PBE+D3(BJ) predicts that an isolated sheet of PbSnO₂ (#129) (2 layers thick) has an energy of cleavage of 0.41 J/m^2.

revTPSS gives a (001) slab of galena (PbS) (#225) (9.0 Å thick film) (remark: doubtful: it includes the strain energy of another functional's geometry) a surface formation energy of 0.28 J/m^2.

r2SCAN predicts that Sc₂CO(101̄0) surface (#166) (5.6 Å thick film) has a surface formation energy of 2.89 J/m^2.

PBE predicts that NaLi3H4 (Pm-3m) has a crystal density of 1.015 g cm⁻³, an average nearest-neighbour interatomic distance of 2.139 Å, an a of 4.277 Å, a Na–neighbour distance averaged over the 6 closest atoms of 2.139 Å and a Li–neighbour distance averaged over the 6 closest atoms of 2.139 Å.

HSE06 predicts that Cl substituting for S in 2H-WSSe (P63mc) (1 in 8) (remark: doubtful) has a computed width of the largest electronic gap close to E_F of 0.685 eV and a total magnetization of the cell of 1 μB. Experimentally, WSSe (P3m1) has an optical gap of 1.89 eV (film, 1 layer, 4 K, reflectance contrast and photoluminescence).

revTPSS gives La₂YS₃ (#71) (remark: doubtful: it includes the strain energy of another functional's geometry) a formation energy from the elements of -2.20 eV per atom.

LDA+SOC predicts that cadmium replacing silver (next to 10 Ag and 2 Cu) in Ag₄Cu₃Al (#25) (doped with 25% cadmium) has a near-Fermi-level density of states (DOS, window half-width ≈ 0.4 eV) of 0.307 states/eV per atom.

LDA predicts that a neutral nitrogen vacancy defect (site 5 of 6) in InGa₅N₆ (#156) (supercell of 36 atoms) (remark: doubtful) has a total magnetization of the cell of 0.215 μB and a largest local magnetic moment (spin contribution) of 0.035 μB.

PBE predicts that Pb₈TeSSe₆ (#10) has an average volume per atom of 30.9 Å³/atom.

r2SCAN gives a neutral N vacancy (site 1 of 2) in Zr4CN3 (Pmmm) (32-atom cell) a near-Fermi-level density of states (DOS, window half-width ≈ 0.4 eV) of 0.312 states/eV per atom.

r2SCAN gives an isolated sheet of Janus PtSSe (3 layers thick) (remark: doubtful) an E_vac − E_CBM of 5.81 eV.

GLLB-SC predicts that AlN(110) surface (#216) (20.1 Å thick film) has a computed minimum direct energy gap of 5.773 eV. Experiment gives AlN (F-43m) a smallest direct gap of 5.93 eV (film, spectroscopic ellipsometry).

SevenNet-l3i5 (machine-learned potential) gives Rb₂SnBr₂Cl₄ (#139) a frequency of the highest optical mode at Γ in the computed cell of 271.3 cm^-1 and a ΔH_mix relative to Rb₂SnBr₆ (Fm3̄m) and Rb₂SnCl₆ (Fm3̄m) of 4.584 meV per atom.

PBEsol+D3(BJ) predicts that a neutral sulfur vacancy defect (site 1 of 2) in Li₃BS₃ (#62) (supercell of 28 atoms) has a computed width of the largest electronic gap close to E_F of 1.649 eV and a computed gap between the highest occupied and lowest unoccupied levels of 1.649 eV.

PBE predicts that Ti2CSn MAX phase (P63/mmc) has an a of 3.176 Å and a cell length c of 13.80 Å. Measurements on it find a = 3.163, c = 13.679 Å (211 MAX phase).

PBE predicts that MgCdSSe(112̄0) surface (#156) (4.2 Å thick film) has an E_vac − E_CBM of 3.54 eV.

LAK predicts that ordered ZnSe₀.₅Te₀.₅ (#156) has an average electron effective mass of 0.17 mₑ.

PBE+D3(BJ) gives a neutral germanium vacancy defect in Pb₃C₂Ge (#156) (supercell of 24 atoms) a near-Fermi-level density of states (DOS, window half-width ≈ 0.4 eV) of 0.284 states/eV per atom.

PBE+D3 gives Cl substituting for Te in MgZnTe2 (P-4m2) (1 in 16) (remark: doubtful: it includes the strain energy of another functional's geometry) an energy of substitution of 0.39 eV.

LDA gives Cd₂ZnTe₃(112̄0) surface (#156) (4.6 Å thick film) a computed minimum direct energy gap of 2.130 eV.

LDA gives monoclinic GaAlO₃(100) surface (#12) (11.5 Å thick film) a surface formation energy of 0.92 J/m^2.

PBE gives W substituting for Ti in vacancy-ordered double perovskite Rb2TiCl6 (Fm-3m) (1 in 4) an a of 10.24 Å, an avg. dopant–NN distance (6 neighbors) of 2.388 Å and a volume change per atom of 0.159 %.

PBE predicts that CoNiGe₂(010) surface (#31) (10.7 Å thick film) has a workfunction of 4.64 eV.

PET-OMAD-S (machine-learned potential) gives Si5Ge3 (P1) a formation energy from the elements of 0.12 eV per atom.